Computed values

When NeHg2SbF6 (P2/m) is calculated with r2SCAN+rVV10, the E_f is -1.81 eV/atom.
When ThPtSn (P63mc) is calculated with r2SCAN meta-GGA, the E_f is -1.08 eV/atom.
When Cl6 S1 Zn4 (F-43m, no. 216) is calculated with r2SCAN+rVV10, the E_f is -1.32 eV/atom.
We ran r2SCAN+rVV10 on AlB2-type ThAl2 and found that its E_f is -0.49 eV/atom. Measurements on it find a formation enthalpy of -140 kJ/mol (298 K, direct synthesis calorimetry).
We ran r2SCAN+rVV10 on Hg1 Rb6 S4 (P63mc, no. 186) and found that its E_f is -1.16 eV/atom.
When SrPdTl2 (Cmcm) is calculated with r2SCAN+rVV10, the E_f is -0.50 eV/atom.
When CdZnSi2As4 (P2221) is calculated with HSE06 hybrid DFT, the E_f is -0.23 eV/atom.
When Br1 Cl5 Cs2 Sn2 (Pc, no. 7) is calculated with r2SCAN+rVV10, the E_f is -1.66 eV/atom.
We ran r2SCAN meta-GGA on As3 Ca1 (C2/m, no. 12) and found that its E_f is -0.67 eV/atom.
When indium(I) iodide (InI) (Cmcm, no. 63) is calculated with optB86b-vdW, the E_f is -0.49 eV/atom. In experiments on InI (Cmcm), the formation enthalpy is -0.6006 eV/atom (orthorhombic, 298 K).
We ran r2SCAN+rVV10 on Hg1 O4 Zn3 (I-4m2, no. 119) and found that its E_f is -1.28 eV/atom.
When Cr3 Sc2 Si4 (Pnma, no. 62) (without spin polarization) is calculated with r2SCAN meta-GGA, the E_f is -0.49 eV/atom.
When titanium monosilicide (TiSi) (P-6m2, no. 187) is calculated with r2SCAN meta-GGA, the E_f is -0.29 eV/atom. In the lab, TiSi (orthorhombic, Pnma) shows a formation enthalpy of -39.2 kcal/mol.
When Li5 Nb1 O9 Si2 (P1, no. 1) is calculated with r2SCAN meta-GGA, the E_f is -2.64 eV/atom.
We ran r2SCAN meta-GGA on Ca1 La1 P2 Rh2 (Imm2, no. 44) and found that its E_f is -1.24 eV/atom.
We ran DFT (PBEsol) on C2 Nb1 Ti1 (P63/mmc, no. 194) and found that its E_f is -0.74 eV/atom.
When Cs2 Ge1 I6 Sn1 (Cm, no. 8) is calculated with r2SCAN+rVV10, the E_f is -0.98 eV/atom.
When O4 Sb1 Ta1 (P-1, no. 2) is calculated with r2SCAN meta-GGA, the E_f is -2.42 eV/atom.
We ran r2SCAN meta-GGA on As1 La1 Rh1 (I41md, no. 109) and found that its E_f is -1.28 eV/atom.
When ThHgAsP (R3m) is calculated with HSE06 hybrid DFT, the E_f is -0.68 eV/atom.
We ran r2SCAN+rVV10 on Cu1 Rb1 Se4 Y2 (Cmcm, no. 63) and found that its E_f is -1.76 eV/atom.
When Al3 Be1 (Pm-3m, no. 221) is calculated with r2SCAN meta-GGA, the E_f is 0.16 eV/atom.
We ran r2SCAN+rVV10 on B1 F4 H4 N1 (F-43m, no. 216) and found that its E_f is -1.90 eV/atom.
When Ta6 Ti1 W1 (R-3m, no. 166) is calculated with r2SCAN+rVV10, the E_f is 0.02 eV/atom.